First-principles data

According to rev-vdW-DF2, trigonal Sn$_4$Si$_4$C$_5$Ge$_3$ (No. 156) (+2.4% biaxial strain in the (0001) plane) has a density of states N(E) averaged over approximately E$_F$ ± 0.4 eV of 0.168 states/eV per atom, an energy difference ΔE with respect to the unstrained lattice of 13.04 meV/atom and an average in-plane stress (σ$_{xx}$ + σ$_{yy}$)/2 (tensile > 0) of 4.837 GPa. According to PBEsol, spinel CoNi$_2$S$_4$ has an average volume per atom of 14.1 Å^3/atom. At the PBE level, orthorhombic Er$_3$FeGe$_3$ (No. 63) shows a lattice constant a of 4.077 Å, a b-axis lattice constant of 10.40 Å and a cell parameter along the c axis of 13.44 Å. According to SevenNet-l3i5 (machine-learned potential), K2SeBr6 (Fm-3m) (+2.25% biaxial strain in the (001) plane) has an average volume per atom of 34.5 Å^3/atom. Experimentally, unstrained K2SeBr6 (Fm-3m) has a volume of 30.91 Å³/atom (diffraction). According to PBE, trigonal AuGaSe$_2$ (No. 156) has a density of states N(E) averaged over approximately E$_F$ ± 0.2 eV of 0.294 states/eV per atom and an average electron speed at the Fermi level of 3.355 10⁵ m/s. According to PBE, orthorhombic YAlO$_3$ (No. 74) (-2% biaxial strain in the (001) plane) has a m$_e$* of 0.80 m0. At the HSE06@PBE level, trigonal ordered ZnS$_{0.75}$Se$_{0.25}$ (No. 156) (+1.2% shear strain between [0001] and [1-100]) shows a computed electronic band gap of 2.47 eV. At the LDA level, a 2D slab of ordered AlSe$_{0.5}$S$_{0.5}$ (+2% biaxial strain in its plane) shows a m$_e$* of 0.47 m0. According to LDA, cubic YHfFe$_4$ (No. 216) (spins ferromagnetic) has a total magnetic moment per atom of 0.89 μB per atom. At the PBEsol level, alpha-LiAlO$_2$ (-2.4% biaxial strain in the (0001) plane) shows a static dielectric constant ε$_0$ of 10.0. At the HSE06@PBE level, trigonal HfSiO$_4$ (No. 164) (at 2 GPa) shows a computed lowest direct band-gap energy E$_{dir}$ of 5.389 eV. According to PET-MAD-S 1.6 (machine-learned potential), SnWO5 (Cm) (+1.5% biaxial strain in the (001) plane) has an average volume per atom of 13.1 Å^3/atom. According to PBEsol, a 2D slab of ordered W$_{0.5}$Mo$_{0.5}$S$_2$ (+0.5% biaxial strain in its plane) has an electron affinity of 4.24 eV. At the rigid-ion Morse (force field) level, cassiterite (SnO$_2$) (+1.5% uniaxial strain along [001], other dimensions held) shows an energy difference ΔE with respect to the unstrained lattice of 3.430 meV/atom and a uniaxial stress σ (positive in tension) of 6.048 GPa. At the PET-OMAD-S (machine-learned potential) level, monoclinic Pb$_2$SiSe$_4$ (No. 14) (-1.5% biaxial strain in the (001) plane) shows an energy difference ΔE with respect to the unstrained lattice of 0.852 meV/atom and an average in-plane stress (σ$_{xx}$ + σ$_{yy}$)/2 (tensile > 0) of -0.364 GPa. According to PBE, orthorhombic Sc$_2$ZrAs$_2$Se$_2$ (No. 47) has a density of states N(E) averaged over approximately E$_F$ ± 0.2 eV of 0.390 states/eV per atom. According to PBEsol, K2HgAs (P63/mmc) (-1% biaxial strain in the (10-10) plane) has a density of states N(E) averaged over approximately E$_F$ ± 0.2 eV of 0.672 states/eV per atom, an energy difference ΔE with respect to the unstrained lattice of 0.698 meV/atom and an average in-plane stress (σ$_{xx}$ + σ$_{yy}$)/2 (tensile > 0) of -0.149 GPa. At the MACE-MPA-0 (machine-learned potential) level, LiVS2 (C2/m) shows an average volume per atom of 15.4 Å^3/atom. Measurements on LiVS2 (P-3m1) find a volume of 15.19 Å³/atom (diffraction). At the PBE level, trigonal MnRuCo$_2$Pb$_2$ (No. 164) (+0.75% uniaxial strain along [1-100]) shows an average lateral strain of -0.283 %. At the PBE level, hexagonal IrCu (No. 187) shows a minimum optical phonon frequency ω$_{min}$ at the Γ point (imaginary modes negative) of 96.56 cm^-1. According to BLYP, a 2D slab of WAsBr (+1% biaxial strain in its plane) has an energy difference ΔE with respect to the unstrained lattice of 1.801 meV/atom and an average in-plane stress (tensile positive) of 0.894 N/m. According to PBEsol, MgGeN2 (P3m1) (+6.75% shear strain between [1-100] and [0001]) has a mean nearest-neighbour distance of 1.871 Å, a minimum distance from Mg to its nearest neighbors of 1.979 Å and a first-shell Mg bond distance (max.) of 2.152 Å. At the PBE+D3(BJ) level, monoclinic ordered MoS$_{0.25}$Se$_{1.75}$ (No. 8) shows a minimum distance from Mo to its nearest neighbors of 2.402 Å and a first-shell Mo bond distance (max.) of 2.535 Å. According to PBEsol, tetragonal SrAgSBr (No. 129) has a computed lowest direct band-gap energy E$_{dir}$ of 1.210 eV. At the PBEsol level, Cu3Au-type Ni$_3$In shows a computed electronic band gap of 0.00 eV. As measured, Ni3In (P63/mmc) has a band gap of 0 eV (a metal, no gap). At the PET-MAD-S 1.6 (machine-learned potential) level, trigonal SnTa$_4$C$_3$Ge$_2$ (No. 156) (remark: doubtful: it relaxed to a cell whose proportions differ from the given one's by over 8%; without LO-TO splitting) shows a top zone-centre optical mode of 719 cm^-1. According to PBE, In3AlAs2Bi2 (Cm) has an average In-site bond length (4 nearest neighbors) of 2.811 Å. According to PBEsol, a 2D slab of MoSeTe (+1% biaxial strain in its plane) has a computed lowest direct band-gap energy E$_{dir}$ of 1.313 eV. At the HSE06@PBE level, trigonal ordered Cd$_{0.75}$Hg$_{0.25}$Te (No. 156) shows a computed electronic band gap of 0.86 eV. When Cd0.75Hg0.25Te (alloy, F-43m) is measured, the optical gap is 1.03 eV (film, electrodeposited, annealed at 300 C, optical absorption). According to PBE+U, CaEuZn3Ge6 (Cmcm) has a formation energy of -0.30 eV atom⁻¹. At the PBEsol level, orthorhombic In$_4$N$_3$As (No. 25) (at 20 GPa) shows an average volume per atom of 15.7 Å^3/atom. According to r2SCAN, TiTaNb2Co8 (R3m) (+3% biaxial strain in the (0001) plane, other dimensions held) has a density of states N(E) averaged over approximately E$_F$ ± 0.4 eV of 1.461 states/eV per atom, an energy difference ΔE with respect to the unstrained lattice of 36.69 meV/atom and an average in-plane stress (σ$_{xx}$ + σ$_{yy}$)/2 (tensile > 0) of 15.25 GPa.